cubic RbGeBr$_{3}$ was studied in DFT (PBEsol) (remark: doubtful: the gap is so narrow that the bands may be inverted), where its mean electron mass equals 0.05 m_e.
Within DFT-LDA, GeBiGaSe4 (I-4m2) (remark: without LO-TO splitting) is found to have a top optical phonon of 168 cm-1.
AlIn$_{4}$Sb$_{2}$As$_{3}$ (#160) was studied in DFT (PBE), where its calculated band gap equals 0.00 eV.
Within MACE-MPA-0 (machine-learned potential), PtIrMoW (#25) is found to have an energy of formation of -0.30 eV/atom.
B2 AuMg (Pm-3m) (+1.2% uniaxial strain along [001]) was studied in PET-OMat-S (machine-learned potential), where its lowest optical phonon at the zone centre (negative if imaginary) equals 186.5 cm⁻¹.
alpha-CsSnI3 (Pm-3m) (+0.8% uniaxial strain along [001]) was studied in PW91, where its calculated smallest direct gap equals 0.469 eV.
Zn$_{2}$MnO$_{3}$ (#71) was studied in PBE+U, where its energy of formation equals -1.74 eV/atom.
Within SevenNet-0 (machine-learned potential), ZnCdSiO$_{4}$ (#74) is found to have an energy of formation of -1.68 eV/atom.
Within DFT (PBE), α-GeTe (under biaxial strain of -0.75% in the (0001) plane) is found to have a mean electron mass of 0.09 m_e.
Within DFT (PBE), Sn$_{5}$Ge (#22) (biaxially strained by -3% in the (001) plane, cell otherwise fixed) is found to have a density of states within about 0.2 eV of the Fermi level of 0.407 states/eV per atom.
Within DFT (PBEsol), trigonal Te (P3121) (+2.4% uniaxial strain along [1-100]) (remark: without LO-TO splitting) is found to have a top optical phonon of 127 cm-1. Experiment gives unstrained Te (crystalline tellurium, P3121) a highest zone-centre phonon of 142 cm⁻¹ (Raman scattering).
NiPdRh4S8 (F-43m) was studied in PW91, where its calculated band gap equals 0.00 eV.